DFT results

hybrid DFT (HSE06) gives ordered Ba0.75Ca0.25Te0.25Se0.75 (Amm2, orthorhombic) a mean separation ⟨d⟩ between tellurium and its 6 closest neighbors of 3.355 Å.

PET-OMat-S (machine-learned potential) predicts that KRbSe5 (Cm, monoclinic) has a bulk modulus K of 13 GPa.

PET-OMat-S (machine-learned potential) predicts that a neutral Cl vacancy in Rb2KRhCl6 (P-3m1) (30-atom cell, from the pure elements) has a ΔEf of 2.37 eV.

Experimentally, BiI (C2/m) has a band gap of 0.17 eV (roughly, a direct gap, at 80 K, by angle-resolved photoemission, on a single crystal). HSE06+D3(BJ) gives alpha-BiI a calculated largest energy gap near the Fermi level of 1.149 eV and a calculated ε(lowest unoccupied) − ε(highest occupied) of 1.149 eV.

DFT-PBEsol predicts that CuPt4 (I4/m, tetragonal) has a single-crystal elastic constant C33 of 319.8 GPa, a single-crystal elastic constant C44 of 99.19 GPa, a Poisson's ratio νH in the Hill approximation of 0.376, a longitudinal acoustic velocity (polycrystalline average) of 4.295 km s⁻¹, an aggregate shear-wave velocity VS of 1.915 km s⁻¹ and a Debye temperature from elastic constants of 264.5 K.

hybrid DFT (HSE06) gives a (11-20)-oriented InSc2S surface (R-3m, rhombohedral) (7.1 Å film) a calculated bandgap of 0.00 eV.

DFT-PBEsol gives Co substituting for Pt in NbPtSi (Pnma) (25% Co) a DOS within ~0.4 eV of EF of 0.569 states/eV per atom.

PET-OMat-S (machine-learned potential) predicts that a (001)-oriented UB12 surface (Fm-3m, cubic) (3.7 Å film) has a surface energy of 3.35 J/m2.

DFT (r2SCAN) gives neutral V_Nb in NbFeBa2O6 (Fm-3m, cubic) (40-atom cell) (remark: not the ground state) a net spin magnetization integrated over the cell of 15 Bohr magnetons and a maximum atom-resolved spin moment of 3.788 Bohr magnetons.

SG4 predicts that neutral V_Si (site 3 of 3) in TiFe4Si3 (P4/mmm, tetragonal) (32-atom cell, from the pure elements) has a ΔEf of 3.27 eV.

DSH gives ordered InTa0.5Nb0.5O4 (P2, monoclinic) a calculated bandgap of 5.86 eV.

DFT-PBEsol predicts that a neutral Cu vacancy (14-fold site) in Mg5RhCu4 (P4/mmm) (40-atom cell, from the pure elements) has a ΔEf of 0.48 eV.